Calculated properties

PET-OMAD-S (machine-learned potential) run on CSiTiW in R3m, rhombohedral finished: lowest optical phonon frequency at Γ (imaginary shown as negative) = 139.1 cm^-1
PET-MAD-S 1.6 (machine-learned potential) run on WMo2N3 in P-3m1 finished: lowest optical phonon frequency at Γ (imaginary shown as negative) = 72.57 cm^-1
PBE+D3(BJ) run on Janus SSeSn, 2 GPa finished: lowest optical phonon frequency at Γ (imaginary shown as negative) = 150.9 cm^-1
MACE-MPA-0 (machine-learned potential) run on Ag3Li3Ga2 in P-6m2 finished: lowest optical phonon frequency at Γ (imaginary shown as negative) = 36.48 cm^-1
DFT-PBE run on Na₂Pt in P6₃/mmc, hexagonal finished: lowest optical phonon frequency at Γ (imaginary shown as negative) = -31.52 cm^-1
DFT-r2SCAN run on In₃P₂Sb in I4̄m2, tetragonal, (110) plane strained biaxially by -1.5%, remaining dimensions unchanged finished: lowest optical phonon frequency at Γ (imaginary shown as negative) = 42.33 cm^-1
PET-OMAD-S+D3(BJ) (machine-learned potential) run on Ga₃InSSe₃ in P3m1, trigonal finished: lowest optical phonon frequency at Γ (imaginary shown as negative) = 25.88 cm^-1
DFT-PBEsol run on β-AgBiSe₂ finished: lowest optical phonon frequency at Γ (imaginary shown as negative) = 69.54 cm^-1
DFT (LDA) run on Al₂SSe in P6̄m2, hexagonal finished: lowest optical phonon frequency at Γ (imaginary shown as negative) = 29.07 cm^-1
DFT-r2SCAN run on P₃Sn in R3̄m, rhombohedral, under uniaxial strain of +4.5% in the [0001] direction finished: lowest optical phonon frequency at Γ (imaginary shown as negative) = 78.25 cm^-1
DFT-PBEsol run on Pb₃Si in P3m1, trigonal finished: lowest optical phonon frequency at Γ (imaginary shown as negative) = 11.38 cm^-1
DFT-PBEsol run on low cristobalite (O₂Si) finished: lowest optical phonon frequency at Γ (imaginary shown as negative) = 44.01 cm^-1, average electronic part of the relative permittivity = 2.252 [experiment: electronic permittivity = 2.21 (in the basal plane)]
DFT-PBEsol run on hcp Pt in P63/mmc finished: lowest optical phonon frequency at Γ (imaginary shown as negative) = 22.23 cm^-1
PET-OMAD-S (machine-learned potential) run on ZnIn2Se4 in I-4 finished: lowest optical phonon frequency at Γ (imaginary shown as negative) = 64.83 cm^-1
EAM (force field) run on AlCoMoTi in Pmmm, orthorhombic, (010) plane strained biaxially by +3% (remark: doubtful: it relaxed to a cell whose proportions differ from the given one's by over 8%) finished: lowest optical phonon frequency at Γ (imaginary shown as negative) = 63.84 cm^-1
PET-OMat-S (machine-learned potential) run on CGeSn₂ in P3m1, trigonal finished: lowest optical phonon frequency at Γ (imaginary shown as negative) = 32.94 cm^-1
PET-OMAD-S (machine-learned potential) run on Al₃As₂P in Imm2, orthorhombic finished: lowest optical phonon frequency at Γ (imaginary shown as negative) = 86.90 cm^-1
PBE+D3 run on rhombohedral Bi2Se3 in R-3m, at 1.5 GPa finished: lowest optical phonon frequency at Γ (imaginary shown as negative) = 48.01 cm^-1
PET-MAD-S 1.6 (machine-learned potential) run on α-Ti in P6₃/mmc, hexagonal, (0001) plane strained biaxially by +2.4%, remaining dimensions unchanged finished: lowest optical phonon frequency at Γ (imaginary shown as negative) = 118.3 cm^-1
CHGNet 0.3.0 (machine-learned potential) run on CoZnOTe in P3m1 finished: lowest optical phonon frequency at Γ (imaginary shown as negative) = 39.44 cm^-1
Stillinger-Weber (force field) run on CdSeTeZn in Pmm2, orthorhombic, (001) plane strained biaxially by -1% finished: lowest optical phonon frequency at Γ (imaginary shown as negative) = 97.22 cm^-1
DFT-PBEsol run on wurtzite MgTe in P63mc, +4.5% biaxial strain in the (10-10) plane finished: lowest optical phonon frequency at Γ (imaginary shown as negative) = 38.88 cm^-1, average electronic part of the relative permittivity = 5.649
PET-OMat-S (machine-learned potential) run on Ta4CN in P312 finished: lowest optical phonon frequency at Γ (imaginary shown as negative) = 79.25 cm^-1
PET-OMAD-S (machine-learned potential) run on Cs₄HgP₂ in R3̄m, rhombohedral finished: lowest optical phonon frequency at Γ (imaginary shown as negative) = 30.22 cm^-1
DFT-PBE run on O₅SbTa in Pm, monoclinic finished: lowest optical phonon frequency at Γ (imaginary shown as negative) = 57.77 cm^-1, average electronic part of the relative permittivity = 4.745, isotropically averaged refractive index n(λ → ∞) = 2.178
DFT-PBE run on K2CO3 in P63/mmc, -3% uniaxial strain along [0001] finished: lowest optical phonon frequency at Γ (imaginary shown as negative) = 44.76 cm^-1, average electronic part of the relative permittivity = 2.284, isotropically averaged refractive index n(λ → ∞) = 1.511, birefringence (n_e − n_o) = -0.140 [experiment: unstrained K2CO3 (monoclinic): refractive index = 1.531 (at 589 nm, single value listed)]
PBE+D3(BJ) run on BeS₂Sn in Cm, monoclinic finished: lowest optical phonon frequency at Γ (imaginary shown as negative) = 108.7 cm^-1, average electronic part of the relative permittivity = 8.578, isotropically averaged refractive index n(λ → ∞) = 2.929
MACE-MPA-0 (machine-learned potential) run on Mo₃N₄Ti in P2/m, monoclinic finished: lowest optical phonon frequency at Γ (imaginary shown as negative) = 51.03 cm^-1
PET-MAD-S 1.6 (machine-learned potential) run on Al₂AsSb in P3m1, trigonal finished: lowest optical phonon frequency at Γ (imaginary shown as negative) = 64.68 cm^-1
SCAN run on Pb₂STe in P4/mmm, tetragonal finished: lowest optical phonon frequency at Γ (imaginary shown as negative) = -128.4 cm^-1
MACE-MPA-0+D3(BJ) (machine-learned potential) run on AlSc4InN6 in C2/m finished: lowest optical phonon frequency at Γ (imaginary shown as negative) = 157.5 cm^-1
PET-MAD-S 1.6 (machine-learned potential) run on Cu₄GeIn in P6̄m2, hexagonal finished: lowest optical phonon frequency at Γ (imaginary shown as negative) = -71.33 cm^-1